Calculated properties

When hexagonal AlCe₃ is calculated with r2SCAN0, the volume per atom is 30.5 Å3/atom. Experiment gives it a volume of 29.27 Å³/atom (diffraction). When cubic MnPd (Pm3̄m, No. 221) is calculated with AM05, the heat of formation is -0.23 eV per atom. We ran vdW-DF2 on Ba2YCu3O7 (Pmmm) and found that its length of lattice vector a is 3.888 Å, its unit-cell parameter b is 4.018 Å and its length of lattice vector c is 12.108 Å. Experiment gives it a = 3.812, b = 3.881, c = 11.63 Å (diffraction, on the paper's own axes). When Pb2Nb2O3(SeO3)4 (C2/c) is calculated with optB86b-vdW, the heat of formation is -1.56 eV per atom. When A15 trivanadium silicide is calculated with r2SCAN meta-GGA, the local spin moment on V is 0.18 Bohr magnetons. When orthorhombic Ba₃GeS₅ (Pnma, No. 62) is calculated with HSEsol, the computed VBM–CBM gap is 3.16 eV. In the lab, Ba3GeS5 (Pnma) shows a band gap of 3.0 eV (orthorhombic, single crystal). We ran r2SCAN0 on orthorhombic Ba₂HgS₅ (Pnma, No. 62) and found that its computed direct band gap is 3.60 eV. We ran DFT-LDA on Rh2TiSn (I4/mmm) and found that its volume per atom is 14.9 Å3/atom. We ran CAM-B3LYP on jeppeite (potassium hexatitanate) (C2/m, No. 12) (r²SCAN-relaxed geometry) and found that its computed direct band gap is 7.69 eV. In experiments on K2Ti6O13 (C2/m), the band gap is 3.5 eV (powder). When skutterudite cobalt triarsenide is calculated with B3LYP, the heat of formation is -0.15 eV per atom. We ran G0W0 from r2SCAN on rhombohedral B₉BaLiO₁₅ (R3̄c, No. 167) (r²SCAN-relaxed geometry) and found that its computed direct band gap is 8.99 eV. When trigonal CsO₁₂Se₂Ta₃ (P3̄m1, No. 164) (r²SCAN-relaxed geometry) is calculated with G0W0 from HSE06, the computed direct band gap is 5.13 eV. We ran HSE06+D3 on hexagonal Ca₅(PO₄)₃F (pentacalcium fluoride triphosphate) (P6₃/m, No. 176) and found that its computed direct band gap is 7.68 eV. We ran revPBE on beta-brass (CuZn) and found that its aggregate shear modulus is 31.1 GPa, its effective isotropic Young modulus Y is 85.0 GPa, its isotropic Poisson's ratio is 0.366, its elastic modulus C11 is 112 GPa, its elastic modulus C12 is 102 GPa and its elastic modulus C13 is 102 GPa. When it is measured, the shear modulus is 36.9 GPa (298 K, Hill average of single-crystal elastic constants, ultrasonic), the Poisson's ratio is 0.356 (298 K, adiabatic, Hill average of single-crystal elastic constants, ultrasonic), the C11 is 129.1 GPa (experiment) and the C12 is 109.7 GPa (bcc, single crystal, ordered). When CuZn (bcc) is measured, the Young's modulus is 98.067 GPa (polycrystal). When CrP4 (C2/c) is calculated with r2SCAN0 (remark: in its own antiferromagnetic order), the magnetic moment per atom is 0.00 μB per atom. When CrVO4-type indium orthovanadate is calculated with r2SCAN+rVV10, Reuss's bound, as under hydrostatic pressure, the K_0 is 80 GPa. Experiment gives it a bulk modulus of 69 GPa (CrVO4-type).